Computed values

At the DFT (r2SCAN) level, TaAgSi2O7 (space group P4bm, No. 100) shows an energy of formation of -2.6 eV/atom.

According to r2SCAN+U, Ta2SnCoO8 (space group C2/c, No. 15) has an energy of formation of -2.6 eV/atom.

At the DFT (r2SCAN) level, GaNi4Zr4Ge2As (space group I-42m, No. 121) shows an energy of formation of -0.9 eV/atom.

According to DFT (r2SCAN), Li3Mg4Ti2Nb3Ag6Sn2 (space group P4/mmm) has an energy of formation of -0.2 eV/atom.

At the DFT (r2SCAN) level, PtMnO4 (space group P2/m, No. 10) shows an energy of formation of -1.3 eV/atom.

At the r2SCAN+rVV10 level, Tl2GeS4 (space group P2_1/c, No. 14) shows an energy of formation of -0.4 eV/atom.

At the DFT (r2SCAN) level, Sc2NS (space group R-3m, No. 166) shows an energy of formation of -2.1 eV/atom.

According to r2SCAN+U, W2Ta2O11 (space group C2, No. 5) has an energy of formation of -2.7 eV/atom.

According to DFT (r2SCAN), trigonal yttrium oxyfluoride has an energy of formation of -4.2 eV/atom. Experimentally, YOF (R-3m) has a formation enthalpy of -1235 kJ/mol (powder, 298 K, oxide melt drop solution calorimetry).

At the HSE06+D3 level, orthorhombic polyethylene (CH2) shows an energy of formation of -0.2 eV/atom.

At the hybrid DFT (HSE06) level, PdNiO2 (space group Pmmm, No. 47) shows an energy of formation of -0.9 eV/atom.

At the DFT (r2SCAN) level, FeDy2B6 (space group Pmma, No. 51) shows an energy of formation of -0.6 eV/atom.

At the r2SCAN+rVV10 level, NaFeAlH6 (space group P42/mmc) shows an energy of formation of 0.0 eV/atom.

At the r2SCAN+rVV10 level, Sr2Hf2O2F10 (space group C2/m, No. 12) shows an energy of formation of -3.9 eV/atom.

At the DFT (r2SCAN) level, LaCuSe2 (space group P3m1) shows an energy of formation of -1.4 eV/atom.

According to DFT (r2SCAN), Li2La2Pr4Ga (space group Amm2) has an energy of formation of -0.1 eV/atom.

At the r2SCAN+rVV10 level, Nd8Th (space group I4/mmm) shows an energy of formation of 0.0 eV/atom.

At the DFT (r2SCAN) level, BeScSi (space group I4_1md, No. 109) shows an energy of formation of -0.6 eV/atom.

At the vdW-DF3-opt2 level, lanthanum tritelluride (LaTe3) (space group Cmcm, No. 63) shows an energy of formation of -1.1 eV/atom.

At the r2SCAN+rVV10 level, InCsO2 (space group Pbca, No. 61) shows an energy of formation of -1.7 eV/atom.

According to DFT (r2SCAN), Li4Al2Ti5Nb4O25 (space group Cmc21) has an energy of formation of -3.0 eV/atom.

At the DFT (r2SCAN) level, Ca2Lu3N4 (space group C2/m) shows an energy of formation of -1.6 eV/atom.

According to DFT (r2SCAN), TlCu3Re6Te3Se3S5 (space group R3c) has an energy of formation of -0.4 eV/atom.

According to r2SCAN+rVV10, zirconium tritelluride (ZrTe3) (space group P2_1/m, No. 11) has an energy of formation of -0.8 eV/atom.

At the DFT (r2SCAN) level, Sn2MnSb3Te2 (space group R-3m, No. 166) shows an energy of formation of -0.1 eV/atom.

At the DFT (r2SCAN) level, magnesium thioaluminate (MgAl2S4) (space group I-43d, No. 220) shows an energy of formation of -1.3 eV/atom.

At the DFT (r2SCAN) level, magnesium silicon arsenide (MgSiAs2) (space group P-4m2, No. 115) shows an energy of formation of -0.3 eV/atom.

According to DFT (r2SCAN), Au6Ag9KRb2 (space group Pnma, No. 62) has an energy of formation of -0.1 eV/atom.

According to r2SCAN+rVV10, Cs2InGaTe4 (space group C2/c) has an energy of formation of -0.9 eV/atom.

At the DFT (r2SCAN) level, ReLi4O5 (space group I4/m, No. 87) shows an energy of formation of -2.1 eV/atom.

According to r2SCAN+rVV10, CsRb2TlRe4Te10 (space group R3) has an energy of formation of -0.5 eV/atom.

According to r2SCAN+rVV10, Na6TlN21 (space group R-3, No. 148) has an energy of formation of -0.1 eV/atom.